DFT results

With DFT-PBE, we obtain for BaCdAs2O7 (P-1, triclinic) a calculated Eg (direct) of 2.746 eV.
With DFT-PBE, we obtain for BaCa2PAs (P4mm) a calculated band gap Eg of 1.65 eV.
With r2SCAN+D3(BJ), we obtain for Li4TaBiNb2O12 (R3, rhombohedral) (uniaxial strain ∥ [0001]: -1.5%) an electron effective mass of 2.37 m_0.
With DFT (LDA), we obtain for In3GaSe3S (P3m1, trigonal) (remark: doubtful: it includes the strain energy of another functional's geometry) an E_form of -0.52 eV atom⁻¹.
With HSE03, we obtain for ordered ZnSe0.4Te0.6 (C2/m, monoclinic) a calculated band gap Eg of 0.00 eV.
With DFT-PBEsol, we obtain for ordered In0.5Ga0.5Te (I4/mcm, tetragonal) (remark: without LO-TO splitting) a highest-frequency Γ mode without LO–TO splitting of 219 cm-1.
Calculations on ferroelectric LiNbO3 (R3c) (at 3 GPa) with DFT (LDA) (remark: doubtful) yield a hole eff. mass (directional harmonic avg.) of 1.760 m_0.
With DFT-r2SCAN, we obtain for Ti2TaNbN4 (P2/m, monoclinic) a density of electronic states g(E) within roughly 0.2 eV on either side of the Fermi level of 0.429 states/eV per atom.
Calculations on MoVSn2Se8 (Pm, monoclinic) with rev-vdW-DF2 yield an E_form of -0.44 eV atom⁻¹.
With GFN1-xTB (tight binding), we obtain for corundum-type gallia (-1.2% isotropic strain within the (0001) plane) an E(ε) − E(0) of 2.877 meV/atom and an average in-plane stress (σxx + σyy)/2 (tensile > 0) of -3.729 GPa.
Calculations on a sheet of NbS2 (+3% uniaxial strain in its plane, at right angles to a shortest lattice vector) with DFT (LDA) yield a density of electronic states g(E) within roughly 0.2 eV on either side of the Fermi level of 0.890 states/eV per atom.
With DFT-PBEsol, we obtain for Cd3Cu3P4 (P-42m) (remark: doubtful: it includes the strain energy of another functional's geometry) an E_form of 0.18 eV atom⁻¹.
With DFT-PBEsol, we obtain for In3BP4 (P-43m, cubic) (remark: doubtful) a ⟨ε∞⟩ of 13.43 and a long-wavelength index of refraction (isotropic average) of 3.664.
Calculations on tetragonal lead titanium oxide with DFT-PBEsol yield a V/N of 12.6 A^3/atom. When it is measured, the volume is 12.63 Å³/atom (diffraction).
Calculations on HfGe2Si3N8 (C2, monoclinic) (-2% isotropic strain within the (001) plane) with DFT-PBEsol yield a calculated Eg (direct) of 1.780 eV.
With DFT-PBE, we obtain for K4Li2AsP (Amm2, orthorhombic) (+3% (001) biaxial strain, out-of-plane dimension fixed) an average in-plane stress (σxx + σyy)/2 (tensile > 0) of 1.059 GPa.
With Stillinger-Weber (force field), we obtain for a sheet of WMoSe4 (+1.5% uniaxial strain in its plane, at right angles to a shortest lattice vector) an E(ε) − E(0) of 2.479 meV/atom and a uniaxial membrane stress (negative in compression) of 1.679 N/m.
Calculations on BaSrHfPbO6 (Pmm2, orthorhombic) with DFT-PBE (remark: doubtful) yield a hole eff. mass (directional harmonic avg.) of 1.279 m_0.
With CHGNet 0.3.0 (machine-learned potential), we obtain for NaLiNb2O6 (R3, rhombohedral) (-2% isotropic strain within the (0001) plane) an E(ε) − E(0) of 4.144 meV/atom and an average in-plane stress (σxx + σyy)/2 (tensile > 0) of -2.854 GPa.
With DFT-PBEsol, we obtain for Sr2BN2Cl (R-3m, rhombohedral) a wavenumber of the lowest-lying optical phonon at the Brillouin zone centre (negative if imaginary) of 53.87 cm-1, a ⟨ε∞⟩ of 3.494, a long-wavelength index of refraction (isotropic average) of 1.869 and a Δn (ne − no) of 0.069.
Calculations on BaCd2P2 (P-3m1) (-2.4% biaxial strain in the (0001) plane) with PBE+D3(BJ) yield a calculated Eg (direct) of 0.701 eV. As measured, unstrained BaCd2P2 (P-3m1) has a band gap of 1.46 eV (powder, photoluminescence).
Calculations on Cs2LiGaH4F2 (C2/m, monoclinic) (+2% strain along the [001] axis, no transverse cell relaxation) with DFT (LDA) yield an E(ε) − E(0) of 1.327 meV/atom and a longitudinal stress in uniaxial tension (+) or compression (−) of 1.399 GPa.
Calculations on zinc telluride (P63mc, hexagonal) with HSE06@PBE yield a calculated band gap Eg of 1.93 eV. Experimentally, ZnTe (phase not stated) has a band gap of 2.26 eV (300 K, direct; zincblende and wurtzite not distinguished).
Calculations on C11b molybdenum digermanide with DFT-PBE yield a wavenumber of the lowest-lying optical phonon at the Brillouin zone centre (negative if imaginary) of 182.9 cm-1.